Simulation summary

## NiSi (Pmmn), [010]–[100] shear strain: +1.5%
DFT (r2SCAN) results
mean NN distance: 2.329 Å
shortest Si–neighbor distance in the first coordination shell: 2.329 Å
distance from Si to its farthest first-shell neighbor: 2.660 Å

## TlLi₃ (Fm-3m), under an applied pressure of 3 GPa
DFT (r2SCAN) results
V/N: 16.6 Å3/atom
lab value: TlLi3 (Fm-3m) at ambient pressure: volume 18.55 Å³/atom (diffraction)